{"compound": "tetragonal HgS (mercury sulfide)", "space_group": "I-4m2", "method": "DFT-HSE06", "electron effective mass [m_e]": 0.04, "lab value": "HgS (β, F-43m): electron mass = 0.028 m_e"}
{"compound": "monoclinic Cr3PtAu4", "space_group": "P2/m", "method": "PET-OMat-S (machine-learned potential)", "formation energy [eV/atom]": 0.09}
{"compound": "orthorhombic MoO3 (molybdenum trioxide)", "space_group": "Cmcm", "system": "uniaxially strained by +0.5% along [010]", "method": "BEEF-vdW", "remark": "doubtful: it relaxed to a cell whose proportions differ from the given one's by over 8%", "computed smallest direct gap [eV]": 0.983, "lab value": "MoO3 (orthorhombic alpha-MoO3, Pnma): smallest direct gap = 3.2 eV (nanostructure, diffuse reflectance spectroscopy)"}
{"compound": "monoclinic Ba3Mg3CdAu4", "space_group": "Cm", "method": "DFT-r2SCAN", "density of states within about 0.4 eV of the Fermi level [states/eV per atom]": 0.528}
{"compound": "cubic SrGeBr6", "space_group": "Fm-3m", "method": "SCAN", "remark": "doubtful", "hole mass (harmonic mean over directions) [m_e]": 1.640}
{"compound": "monoclinic GaAl7P2As6", "space_group": "Pm", "system": "biaxially strained by +1% in the (100) plane", "method": "GFN1-xTB (tight binding)", "energy relative to the unstrained cell [meV/atom]": 1.376, "mean in-plane stress, positive in tension [GPa]": 1.010}
{"compound": "Ti4CrMoFe2", "space_group": "P4/mmm", "method": "AM05", "density of states within about 0.2 eV of the Fermi level [states/eV per atom]": 0.974}
{"compound": "orthorhombic Nb2TaVGe2", "space_group": "Immm", "method": "HSEsol+SOC", "computed band gap [eV]": 0.00}
{"compound": "MnP-type molybdenum monoarsenide", "system": "uniaxially strained by +0.75% along [010]", "method": "AM05", "density of states within about 0.2 eV of the Fermi level [states/eV per atom]": 0.601}
{"compound": "beta-strontium disilicide", "space_group": "I41/amd", "method": "HSEsol", "density of states within about 0.2 eV of the Fermi level [states/eV per atom]": 0.259}
{"compound": "RaMnTeO6", "space_group": "P312", "system": "at 6 GPa", "method": "DD-r2SCANH", "magnetic moment [μB/atom]": 0.33}
{"compound": "rhombohedral FeNbO3", "space_group": "R-3c", "method": "PET-OMat-S (machine-learned potential)", "lowest optical phonon at the zone centre (negative if imaginary) [cm⁻¹]": -87.46}
{"compound": "cubic ZnTe (zinc telluride)", "space_group": "F-43m", "system": "[110]–[001] shear strain: +2.4%", "method": "DFT-PBEsol", "electron effective mass [m_e]": 0.08, "lab value": "unstrained ZnTe (F-43m): electron mass = 0.124 m_e"}
{"compound": "cubic HCl (hydrogen chloride)", "space_group": "Fm-3m", "system": "1.5 GPa", "method": "TASK", "computed band gap [eV]": 0.00}
{"compound": "FeB-type manganese monoboride", "space_group": "Pnma", "system": "ε = +1.5% along [010], all other strain components zero", "method": "DFT-PBEsol", "density of states within about 0.2 eV of the Fermi level [states/eV per atom]": 0.574, "spin polarisation near the Fermi level [%]": 30.85, "largest spin moment on one atom [μB]": 1.846, "energy relative to the unstrained cell [meV/atom]": 2.862, "uniaxial stress, positive in tension [GPa]": 7.868}
{"compound": "C8H6Te2", "space_group": "P21/c", "method": "rVV10", "remark": "without LO-TO splitting", "highest zone-center phonon [cm-1]": 3131}
{"compound": "TiCuSi", "space_group": "P63/mmc", "method": "DFT-HSE06", "density of states within about 0.2 eV of the Fermi level [states/eV per atom]": 0.295, "shear modulus (Hill average) [GPa]": 89.51, "Young's modulus (Hill average) [GPa]": 225.8, "elastic constant C11 [GPa]": 298.3, "elastic constant C12 [GPa]": 109.1, "elastic constant C13 [GPa]": 100.1}
{"compound": "tetragonal V2Pt3", "space_group": "I4/mmm", "method": "BEEF-vdW", "computed band gap [eV]": 0.00}
{"compound": "triclinic C5H3BrN2Te2", "space_group": "P1", "system": "4 GPa", "method": "HSE06+D3", "density [g/cm³]": 3.930, "mean distance to the nearest neighbour [Å]": 1.376, "mean distance from the Te site to its first shell of neighbours [Å]": 2.063}
{"compound": "YAu", "space_group": "Cmcm", "method": "LDA (VWN)", "density of states within about 0.2 eV of the Fermi level [states/eV per atom]": 0.715, "mean Fermi velocity [10⁵ m/s]": 3.762}
{"compound": "tetragonal Nb2Se", "space_group": "P4/nmm", "system": "biaxially strained by +1% in the (001) plane", "method": "SOGGA", "computed band gap [eV]": 0.00}
{"compound": "triclinic C4Br4S3", "space_group": "P-1", "system": "+1.5% equibiaxial strain in (010), other strain components zero", "method": "HSE06+D3", "computed smallest direct gap [eV]": 2.805}
{"compound": "Y3GaO6", "space_group": "Cmc21", "system": "at 10 GPa", "method": "HLE17", "remark": "doubtful", "hole mass (harmonic mean over directions) [m_e]": 2.110}
{"compound": "Ta2WB6", "space_group": "R-3m", "system": "-2% uniaxial strain along [11-20]", "method": "MS-PBEl", "volume [Å³/atom]": 9.0}